Calculations on Mg5Cd3S8 in P-4 (uniaxial strain ε = +0.5% along [100]) with WC yield a computed smallest direct gap of 2.399 eV.
With PBEsol, we obtain for YTiO3 in R-3c a magnetic moment of 0.2 μB/atom. In experiments on YTiO3 (Pnma), the saturation moment per atom is 0.166 μB (single crystal).
Calculations on TaGeSi in Cm with PBE yield a density of states within about 0.2 eV of the Fermi level of 0.275 states/eV per atom.
Calculations on zinc-blende cadmium monosulfide with rSCAN yield a computed band gap of 1.4 eV. In experiments on it, the band gap is 2.42 eV (sphalerite, 298 K).
Calculations on Pb2ScBiO6 in P4/mmm with PBE0 yield a computed band gap of 1.5 eV.
Calculations on AlSb (aluminium antimonide) in P4/mmm with r2SCAN yield a density of states within about 0.2 eV of the Fermi level of 0.505 states/eV per atom and a mean Fermi velocity of 13.69 10⁵ m/s.
Calculations on HfPtS4 in P2/m (ε_biax = +1.5% in the (100) plane) with PBE+D3(BJ) yield an electron effective mass of 0.43 m_e.
With PBEsol, we obtain for WMo3Si8 in C2/m (ε_biax = -1.6% in the (001) plane) a density of states within about 0.4 eV of the Fermi level of 0.114 states/eV per atom, an energy relative to the unstrained cell of 11.67 meV/atom and a mean in-plane stress, positive in tension of -8.905 GPa.
With MACE-MPA-0 (machine-learned potential), we obtain for M'-yttrium orthotantalate in P2/c (ε_biax = -0.8% in the (001) plane) a volume of 13 Å³/atom. Measurements on unstrained YTaO4 (P2/c) find a volume of 12.22 Å³/atom (diffraction).
Calculations on La3Fe5SnO14 in P321 with PBE+U yield a lattice constant a of 8.338 Å and a lattice constant c of 5.318 Å.
With PBEsol, we obtain for PbZrTa2Se8 in Cm a volume of 28 Å³/atom.
Calculations on beta-trisilicon tetranitride ((0001) biaxial strain, ε_∥ = +2.25%, ε_⊥ = 0) with PBEsol yield a computed smallest direct gap of 4.329 eV. Experiment gives unstrained Si3N4 (c (cubic), Fd-3m) a band gap of 4.8 eV.